Computed values

With PET-MAD-S 1.6 (machine-learned potential), we obtain for wurtzite SeZn in P6_3mc (+2% biaxial strain in the (0001) plane, other dimensions held) an energy relative to the unstrained structure of 7.840 meV per atom and a mean biaxial stress (tension positive) of 2.644 GPa. Calculations on Al2AsBN4 in Pm with LAK yield a computed lowest direct band-gap energy E_dir of 2.811 eV. With DFT (PBEsol), we obtain for Al2B2W in Imm2 a crystal density of 6.928 g/cm3, a mean distance to the closest neighbouring atom of 2.033 Å, a cell length a of 3.184 Å, a lattice parameter b of 7.119 Å, a c-axis length of 5.487 Å and a mean distance between the tungsten site and the 4 closest atoms of 2.292 Å. Calculations on O7Tl4V2 in P-3m1 with HSEsol yield a computed E_gap of 3.41 eV. With DFT (PBEsol), we obtain for Al4NP2As in Amm2 (at 8 GPa) a cell length a of 3.570 Å, a lattice parameter b of 7.324 Å, a c-axis length of 10.23 Å, a crystal density of 3.213 g/cm3, a mean distance to the closest neighbouring atom of 2.108 Å and a mean first-shell distance ⟨R⟩ for the Al site of 2.179 Å. With SCAN, we obtain for C5Ge2Pb5 in P3m1 (at 1 GPa) a computed E_gap of 0.00 eV. With DFT (r2SCAN), we obtain for a sheet of PbSe (remark: without LO-TO splitting) a highest phonon wavenumber at q = 0 (without LO–TO splitting) of 181 cm^-1. Calculations on Ge2SbScSe5 in P3m1 with rev-vdW-DF2 yield a computed lowest direct band-gap energy E_dir of 0.688 eV. With PET-MAD-S 1.6 (machine-learned potential), we obtain for BC8 Si (at 1.5 GPa) a frequency of the lowest Γ-point optical mode (negative values denote imaginary frequencies) of 171.2 cm^-1. Calculations on Cu7InO4 in C2/m with DFT (r2SCAN) yield a cell length a of 6.384 Å, a lattice parameter b of 5.997 Å, a c-axis length of 9.062 Å, a crystal density of 6.063 g/cm3, a mean distance to the closest neighbouring atom of 1.890 Å and a β (conventional cell) of 100.0 °. With SevenNet-0 (machine-learned potential), we obtain for cubic Laves phase V2Zr a G_H of 2.31 GPa, a Hill Young's modulus E_H of 6.89 GPa, an elastic constant C11 of 145.1 GPa, an elastic constant C12 of 134.5 GPa, an elastic constant C44 of 1.23 GPa and a Poisson's ratio from the Hill-averaged bulk and shear moduli of 0.492. As measured, V2Zr (Fd-3m) has a Young's modulus of 54.5 GPa (resonant ultrasound spectroscopy). With PET-MAD-S 1.6 (machine-learned potential), we obtain for ordered Cr2Ga0.5Al0.5C in P-6m2 (+1% biaxial strain in the (0001) plane) an energy relative to the unstrained structure of 2.625 meV per atom and a mean biaxial stress (tension positive) of 3.545 GPa.